First-principles data

Compound, Space group, Case, Functional, Result, experiment
Zr4Rh4SbAs3, P-43m, -, DFT-HSE06, lattice constant a 6.103 Å; density 8.203 g/cm³; mean distance to the nearest neighbour 2.632 Å; shortest distance from Sb to its first shell of neighbours 2.675 Å; longest distance from Sb to its first shell of neighbours 2.675 Å, -
ScMnCo, Amm2, -, DFT-PBE, lattice constant a 8.248 Å; lattice constant b 4.880 Å; lattice constant c 8.262 Å, -
LaYTa2O8, C2, -1% isotropic strain within the (001) plane, DFT-r2SCAN, lattice constant a 7.048 Å; lattice constant b 11.10 Å; lattice constant c 5.112 Å; density 7.693 g/cm³; mean distance to the nearest neighbour 1.977 Å; shortest distance from Y to its first shell of neighbours 2.299 Å, -
Fe2Pt2PdNi2, C2/m, -, DFT-PBEsol, lattice constant a 8.188 Å; lattice constant b 3.736 Å; lattice constant c 5.911 Å; density 13.49 g/cm³; mean distance to the nearest neighbour 2.555 Å; β of the conventional cell 98.91 °, -
Mg2MoInO6, R3, +2% isotropic strain within the (0001) plane, DFT-r2SCAN, lattice constant a 5.325 Å; lattice constant c 13.86 Å; density 5.203 g/cm³; mean distance to the nearest neighbour 2.007 Å; shortest distance from Mg to its first shell of neighbours 2.034 Å; longest distance from Mg to its first shell of neighbours 2.228 Å, -
SiSb4Te7, P-3m1, -, r²SCAN+rVV10, lattice constant a 4.252 Å; lattice constant c 24.11 Å; density 6.194 g/cm³; mean distance to the nearest neighbour 2.993 Å, -
Pt7In3, C2/m, under 5 GPa, DFT-r2SCAN, lattice constant a 14.47 Å; lattice constant b 4.050 Å; lattice constant c 5.676 Å; density 17.55 g/cm³; mean distance to the nearest neighbour 2.778 Å; shortest distance from Pt to its first shell of neighbours 2.744 Å, -
HfZr3SnO10, R3m, -, DFT-r2SCAN, lattice constant a 3.575 Å; lattice constant c 44.38 Å; density 7.412 g/cm³; mean distance to the nearest neighbour 2.192 Å, -
tetragonal SrZrO3, I4/mcm, at 12 GPa, DFT-r2SCAN, lattice constant a 5.628 Å; lattice constant c 8.243 Å; density 5.771 g/cm³; mean distance to the nearest neighbour 2.152 Å; shortest distance from Zr to its first shell of neighbours 2.055 Å; longest distance from Zr to its first shell of neighbours 2.061 Å, "SrZrO3 (tetragonal perovskite, I4/mcm) at ambient pressure: density = 5.3 g/cm³ (1173 K, theoretical density); SrZrO3 (tetragonal, I4/mcm) at ambient pressure: a = 5.85, c = 8.295 Å (high-temperature form, above 900 C)"
C8H6BrN3O2, P-1, +2.4% biaxial strain in the (001) plane, r²SCAN+D3(BJ), lattice constant a 4.806 Å; lattice constant b 9.739 Å; lattice constant c 9.460 Å; density 1.931 g/cm³; mean distance to the nearest neighbour 1.215 Å; shortest distance from Br to its first shell of neighbours 1.895 Å, -
LiCuGeSe3, P1, -, DFT-HSE06, lattice constant a 6.805 Å; lattice constant b 6.865 Å; lattice constant c 6.970 Å; density 4.668 g/cm³; mean distance to the nearest neighbour 2.384 Å; shortest distance from Se to its first shell of neighbours 2.309 Å, -
Ti2VNi3, R-3m, -1% strain applied along the [1-100] axis, DFT-r2SCAN, lattice constant a 4.789 Å; lattice constant c 11.56 Å; density 6.963 g/cm³; mean distance to the nearest neighbour 2.492 Å; shortest distance from Ni to its first shell of neighbours 2.371 Å; longest distance from Ni to its first shell of neighbours 2.416 Å, -
AgTiSnS4, Imma, -2% strain applied along the [001] axis, DFT-r2SCAN, lattice constant a 7.303 Å; lattice constant b 7.726 Å; lattice constant c 10.54 Å; density 4.497 g/cm³; mean distance to the nearest neighbour 2.475 Å; shortest distance from Ag to its first shell of neighbours 2.485 Å, -
MgHfZn, P4/nmm, -, DFT-r2SCAN, lattice constant a 3.277 Å; lattice constant c 10.70 Å; density 7.750 g/cm³; mean distance to the nearest neighbour 2.827 Å, -
Pd6In2SnSb, P-6m2, -, DFT-r2SCAN, lattice constant a 4.428 Å; lattice constant c 11.12 Å; density 9.746 g/cm³; mean distance to the nearest neighbour 2.677 Å, -
LaCoSi, P4/nmm, -, DFT-PBEsol, lattice constant a 4.000 Å; lattice constant c 7.161 Å; density 6.548 g/cm³; mean distance to the nearest neighbour 2.540 Å, "a = 4.064, c = 7.169 Å (polycrystal, X-ray diffraction)"
K2BaIrO5, Immm, under 8 GPa, DFT-r2SCAN, lattice constant a 3.781 Å; lattice constant b 5.742 Å; lattice constant c 12.12 Å; density 6.157 g/cm³; mean distance to the nearest neighbour 2.148 Å; shortest distance from Ir to its first shell of neighbours 1.891 Å, -
Ag2ZnGa2S5, Cm, -, DFT-r2SCAN, lattice constant a 20.08 Å; lattice constant b 3.773 Å; lattice constant c 5.807 Å; density 4.579 g/cm³; mean distance to the nearest neighbour 2.323 Å; β of the conventional cell 106.8 °, -
RuSb, Pnma, +0.8% isotropic strain within the (010) plane, DFT-r2SCAN, lattice constant a 5.923 Å; lattice constant b 3.771 Å; lattice constant c 6.645 Å; density 9.971 g/cm³; mean distance to the nearest neighbour 2.624 Å; shortest distance from Sb to its first shell of neighbours 2.624 Å, "RuSb (Pnma): a = 5.961, b = 3.702, c = 6.58 Å (diffraction, on the paper's own axes)"
W2MoSe4Te2, P3m1, +0.75% biaxial strain in the (0001) plane, HSE06+D3, lattice constant a 3.359 Å; lattice constant c 20.83 Å; density 8.444 g/cm³; mean distance to the nearest neighbour 2.581 Å; shortest distance from Mo to its first shell of neighbours 2.675 Å; longest distance from Mo to its first shell of neighbours 2.675 Å, -
KCuSe, P63/mmc, -, DFT-r2SCAN, lattice constant a 4.158 Å; lattice constant c 9.654 Å; density 4.173 g/cm³; mean distance to the nearest neighbour 2.735 Å, "a = 4.18, c = 9.54 Å (diffraction)"
MgCd2Hg2S5, R3m, -, DFT-r2SCAN, lattice constant a 4.147 Å; lattice constant c 50.64 Å; density 5.355 g/cm³; mean distance to the nearest neighbour 2.522 Å; shortest distance from Mg to its first shell of neighbours 2.445 Å; longest distance from Mg to its first shell of neighbours 2.488 Å, -
Pb3SnSe3Te, Amm2, -, DFT-r2SCAN, lattice constant a 4.404 Å; lattice constant b 12.48 Å; lattice constant c 8.810 Å; density 7.580 g/cm³; mean distance to the nearest neighbour 3.067 Å; shortest distance from Sn to its first shell of neighbours 3.012 Å, -
SiC2N4, Pn-3m, +3.6% biaxial strain in the (111) plane, DFT-HSE06, lattice constant a 6.601 Å; density 1.263 g/cm³; mean distance to the nearest neighbour 1.272 Å; shortest distance from C to its first shell of neighbours 1.200 Å; longest distance from C to its first shell of neighbours 1.206 Å; strain normal to the (111) plane -9.333 %, -